DFT results

HfMo5CN5 (P3m1), ε_biax = -4.5% in the (11-20) plane
functional: PBEsol
volume per atom: 9.6 Å3/atom

HfO2 (I4/m), constrained to the TiO2 lattice
functional: PBE
computed bandgap: 4.78 eV
measured: unstrained HfO2 (monoclinic, P21/c): band gap 5.7 eV

WSO6 (I4/mmm), under 7.5 GPa
functional: PBEsol
a: 4.913 Å
lattice parameter c: 14.08 Å
crystallographic density Dx: 6.096 g/cm³
average nearest-neighbor distance: 1.656 Å
average distance from the S site to its 6 nearest neighbors: 1.623 Å

cubic CsPbBr3 (Pm-3m)
functional: LDA
volume per atom: 38.8 Å3/atom
measured: volume 40.45 Å³/atom (diffraction)

hcp Al (P63/mmc)
functional: SCAN
remark: without LO-TO splitting
top zone-centre optical mode: 313 cm-1

Cd2SeTe (P3m1)
functional: Stillinger-Weber (force field)
arithmetic mean of the Voigt and Reuss shear moduli: 24.31 GPa
Young's modulus E in the Hill approximation: 62.29 GPa
elastic tensor component C11: 80.78 GPa
elastic tensor component C12: 32.24 GPa
elastic tensor component C13: 28.69 GPa
elastic tensor component C33: 86.10 GPa

Y2CoZn4Pb4 (Pmm2), ε_biax = +2% in the (010) plane
functional: PET-OMat-S (machine-learned potential)
volume per atom: 22.8 Å3/atom

PbCaFeBiO6 (F-43m)
functional: revTPSS
remark: doubtful
near-Fermi-level density of states (DOS, window half-width ≈ 0.2 eV): 0.233 states/eV per atom
spin polarisation of the electronic states near the Fermi level: -78.21 %

VFeP (Pnma)
functional: PBE
volume per atom: 11.4 Å3/atom

WSi2 (Fm-3m)
functional: r2SCAN
near-Fermi-level density of states (DOS, window half-width ≈ 0.2 eV): 0.748 states/eV per atom
⟨vF⟩: 5.235 10⁵ m/s
ΔE relative to P6222: 832.0 meV/atom

Y4Ti3SnO14 (R-3m)
functional: r2SCAN
a: 7.205 Å
lattice parameter c: 17.62 Å
crystallographic density Dx: 5.296 g/cm³
average nearest-neighbor distance: 2.031 Å
shortest Sn–neighbor distance in the first coordination shell: 2.049 Å
maximum first-shell Sn–neighbour separation r_max: 2.049 Å

Nb3Sb (Pm-3n)
functional: MS2
remark: doubtful
near-Fermi-level density of states (DOS, window half-width ≈ 0.2 eV): 0.458 states/eV per atom